Computed values

Task: estimate the PBE result for cubic perovskite PbVO3.
Answer: ρ 8.59 g/cc, energy above the convex hull of competing phases 115 meV atom⁻¹, cohesive energy Ec 5.39 eV/atom and density of states at the Fermi level 0.42 per eV per atom

Q: What does r2SCAN+U give for tetragonal KUWO6 (No. 129)?
A: The magnetization M is 0.00 Bohr magnetons per atom.

Task: estimate the r2SCAN+rVV10 result for orthorhombic NaBiO2 (No. 43).
Answer: average volume per atom 15.0 Å^3/atom
In the lab, NaBiO2 (C2/c) shows a volume of 15.60 Å³/atom (diffraction).

Q: What does PBE give for Mg2(OH)3Br (R-3m)?
A: The magnetization M is 0.00 Bohr magnetons per atom.

Q: What does r2SCAN, from the elastic constants give for kesterite CZGSe?
A: The polycrystalline longitudinal sound velocity is 4.43 km/s, the polycrystalline transverse sound velocity is 2.35 km/s and the elastic Debye temperature is 277 K.
In experiments on Cu2ZnGeSe4 (I-42m), the Debye temperature is 260 K (polycrystal, from elastic constants, from ultrasonic pulse-echo speeds of sound).

Task: estimate the HSE06+D3 result for Te6BrCl2 (Cm).
Answer: formation energy from the elements -0.22 eV/atom

Task: estimate the HSE06 result for hexagonal SrZnSbH (No. 186).
Answer: energy above the convex hull of competing phases 19 meV atom⁻¹

Task: estimate the r2SCAN+rVV10 result for trigonal GeO2 (germania) (No. 164).
Answer: bulk modulus K 84 GPa
In experiments on GeO2 (rutile, P42/mnm), the bulk modulus is 258 GPa (K' fixed at 7).

Task: estimate the r2SCAN+U disordered spins result for tetragonal FeSbO4 (iron(III) antimonate) (No. 109) (transition: Néel).
Answer: T_N^MFA (disordered-spin method) 323 K

Task: estimate the r2SCAN result for Ac2BeSiO6 (Fm-3m).
Answer: ρ 8.92 g/cc, energy above the convex hull of competing phases 248 meV atom⁻¹ and cohesive energy Ec 6.48 eV/atom

Q: What does r2SCAN give for cubic Li2Ti6H7 (No. 225)?
A: The magnetization M is 0.18 Bohr magnetons per atom.

Q: What does r2SCAN give for NaLi7 (Fm-3m)?
A: The calculated band-gap energy is 0.00 eV.

Q: What does PBE give for cubic OsSbSe (No. 198)?
A: The magnetization M is 0.00 Bohr magnetons per atom.

Q: What does r2SCAN give for calcite-type strontium carbonate?
A: The formation energy from the elements is -2.41 eV/atom.
In the lab, SrCO3 (strontianite, Pnma) shows a formation enthalpy of -1218.7 kJ/mol (298.15 K).

Task: estimate the PBE result for 321 phase Nb3CAs2.
Answer: modulus of elasticity in shear 121 GPa and Young's modulus of elasticity 299 GPa

Task: estimate the r2SCAN result for monoclinic GdPdPt3 (No. 5).
Answer: magnetization M 0.47 Bohr magnetons per atom